With r²SCAN, we obtain for the NiCuAl(112̄0) surface (space group P3̄m1) (spin-paired calculation) a WF of 4.84 eV.
With r²SCAN, we obtain for the zeta-Nb₄C₃(0001) surface a WF of 4.50 eV.
Calculations on the MnPd₄Al₃(011̄8) surface (space group R3̄m) with r²SCAN yield a WF of 4.72 eV.
With r²SCAN, we obtain for the V₄Al₂CN(101̄0) surface (space group P3̄m1) a WF of 4.16 eV.
Calculations on the La₂MgSi₂(3 1 0) surface (space group P4/mbm) with r²SCAN yield a WF of 3.21 eV.
Calculations on the HfRu₃Ga₂(101̄0) surface (space group P3̄m1) with r²SCAN yield a WF of 4.40 eV.
With r²SCAN, we obtain for the platinum(1 0 0) surface a WF of 5.74 eV. Experimentally, the (100) surface of Pt (Fm-3m) has a work function of 5.75 eV (fcc, (100) face).
With r²SCAN, we obtain for the ScHf₅N₅(0 1 0) surface (space group C2/m) a WF of 2.66 eV.
Calculations on the InVO₂(0 0 1) surface (space group C2/m) with r²SCAN yield a WF of 3.46 eV.
With r²SCAN, we obtain for the Zr₂Zn₂Al(0 6 1) surface (space group Cmmm) a WF of 4.01 eV.
Calculations on the (010) surface of CaAg5In (space group Pnma) with r²SCAN yield a WF of 3.81 eV.
Calculations on the YSc₅Pd₆(2 1 6) surface (space group P4/mmm) with r²SCAN yield a WF of 3.33 eV.